Computed values

Measurements on unstrained CdTe (F-43m) find a volume of 34.01 Å³/atom (diffraction). With DFT (PBE), we obtain for sphalerite-type cadmium telluride (ε_[001] = -1%, uniaxial) an average volume per atom of 36.4 A^3/atom.

Calculations on TeBr2 [P42/mnm] (at 1 GPa) with r2SCAN+D3(BJ) yield a volumetric change of -8.815 %.

With DFT (PBEsol), we obtain for CSn₃ [No. 115] a density of 6.457 g/cm^3, a mean nearest-neighbor separation of 2.439 Å, a length of lattice vector a of 3.374 Å, a cell length c of 8.317 Å and an average distance from the Sn site to the atoms in its nearest-neighbour shell of 2.719 Å.

Calculations on SnSi7 [Amm2] with DFT-LDA yield an average volume per atom of 21.2 A^3/atom.

With DFT (PBE), we obtain for ZnCa₂O₃ [No. 71] ((001) in-plane biaxial strain of +3.6%, no out-of-plane cell relaxation) a direction-averaged in-plane stress σip (positive for tension) of 8.603 GPa.

Calculations on Ge₂Bi₂Te₅ [No. 8] (-1% (010) biaxial strain) with DFT (PBEsol) yield an elastic strain energy of 1.804 meV/atom and a direction-averaged in-plane stress σip (positive for tension) of -0.886 GPa.

With DFT (PBEsol), we obtain for TiSiO₄ (titanium orthosilicate) [No. 216] a wavenumber of the lowest-lying optical phonon at the Brillouin zone centre (negative if imaginary) of 27.73 cm⁻¹, an average ε∞ of 2.597, a directionally averaged long-wavelength refractive index of 1.612 and a double refraction (ne − no) of 0.000.

Calculations on MgKAs [No. 129] (+1.5% (100) biaxial strain) with PW91 yield a wavenumber of the lowest-lying optical phonon at the Brillouin zone centre (negative if imaginary) of 92.97 cm⁻¹.

Calculations on TiSnSrBaO₆ [No. 25] with SevenNet-l3i5 (machine-learned potential) yield a wavenumber of the lowest-lying optical phonon at the Brillouin zone centre (negative if imaginary) of 72.21 cm⁻¹.

With SevenNet-0 (machine-learned potential), we obtain for L12 FeNi3 [Pm-3m] (+1% uniaxial strain along [001]) an elastic strain energy of 0.318 meV/atom and a uniaxial stress (tension positive) of 0.950 GPa.

Calculations on ReV₂TaS₈ [No. 10] with r2SCAN+D3(BJ) yield a ΔHf of -0.94 eV per atom.

With PET-OMat-S (machine-learned potential), we obtain for Ga4PAs3 [Amm2] a wavenumber of the lowest-lying optical phonon at the Brillouin zone centre (negative if imaginary) of 57.34 cm⁻¹.

With r2SCAN meta-GGA, we obtain for InLuO3 [R32] a conduction-band effective mass of 0.30 m₀.

With DFT (PBE), we obtain for Ga2AlAs3 [Imm2] an average volume per atom of 23.7 A^3/atom.

With DFT (PBEsol), we obtain for ZnTh₂ [No. 140] a wavenumber of the lowest-lying optical phonon at the Brillouin zone centre (negative if imaginary) of 46.64 cm⁻¹.

With PBE0@PBE, we obtain for GeSiO₄ [No. 7] (+3% (001) biaxial strain) a computed energy band gap of 7.32 eV.

Calculations on ZnGeN₂ (zinc germanium nitride) [No. 187] with PBEsol+D3(BJ) (remark: doubtful: it includes the strain energy of another functional's geometry) yield a ΔHf of 0.63 eV per atom.

With DFT (PBE), we obtain for Sr2TiNbO6 [P4/mmm] a DOS within ~0.2 eV of EF of 0.190 states/eV per atom.

Calculations on GeSc2Te4 [R-3m] with rev-vdW-DF2 yield a DOS within ~0.2 eV of EF of 1.032 states/eV per atom.

Measurements on GaPt3 (P4/mbm) find a volume of 14.76 Å³/atom (diffraction). With DFT (PBE), we obtain for L12 GaPt₃ [No. 221] an average volume per atom of 15.3 A^3/atom.

Calculations on Al₃Mo [No. 139] (ε_[110] = +0.8%, uniaxial) with EAM (force field) (remark: doubtful: it relaxed to a cell whose proportions differ from the given one's by over 8%) yield an elastic strain energy of 0.186 meV/atom and a uniaxial stress (tension positive) of 0.421 GPa.

With PET-OMAD-S (machine-learned potential), we obtain for CdMg₃O₄ [No. 221] (-1% (001) biaxial strain) an elastic strain energy of 1.915 meV/atom and a direction-averaged in-plane stress σip (positive for tension) of -2.937 GPa.

Calculations on Sn₂SSe₃ [No. 156] with PBE+D3(BJ) yield a modulus of rigidity (Hill average) of 20.40 GPa, a Young's modulus (Voigt–Reuss–Hill average) of 51.10 GPa, an elastic stiffness coefficient c11 of 107.6 GPa, an elastic stiffness coefficient c12 of 29.54 GPa and an elastic stiffness coefficient c13 of 16.51 GPa.

Calculations on TiWTaN₃ [No. 8] (+1% strain along [010], no Poisson relaxation) with DFT (PBE) yield a mean nearest-neighbor separation of 2.169 Å, a shortest center-to-vertex distance in the Ta coordination polyhedron of 2.174 Å and a d_max from Ta to its first coordination shell of 2.225 Å.

Calculations on Ni₄FeCdO₈ [No. 216] with PBE+U yield a length of lattice vector a of 8.511 Å.

Calculations on Ni₂AsI [No. 160] (under an applied pressure of 2 GPa) with PET-OMat-S (machine-learned potential) yield an average volume per atom of 20.6 A^3/atom.

Calculations on HfTiVN3 [P3m1] (+1.6% biaxial strain in the (10-10) plane) with DFT (PBEsol) yield an average volume per atom of 9.9 A^3/atom.

With DFT-LDA, we obtain for In₂PAs [No. 160] ((0001) in-plane biaxial strain of +3%, no out-of-plane cell relaxation) (remark: doubtful: the gap is so narrow that the bands may be crossed or inverted) a computed energy band gap of 0.03 eV.

With DFT (PBE), we obtain for Zn₂CdS₂Te [No. 44] a ΔHf of -0.59 eV per atom.

Calculations on ZnCdSeTe [No. 25] (-2% (001) biaxial strain) with DFT-LDA yield a computed energy band gap of 0.46 eV.

When unstrained PtMo3 (Pm-3n) is measured, the volume is 15.50 Å³/atom (diffraction). Calculations on A15 PtMo₃ (ε_[111] = -0.8%, uniaxial) with EAM (force field) yield an average volume per atom of 16.0 A^3/atom.

With TPSS, we obtain for TiHfPb₂O₆ [No. 25] (remark: doubtful: it includes the strain energy of another functional's geometry) a ΔHf of -2.50 eV per atom.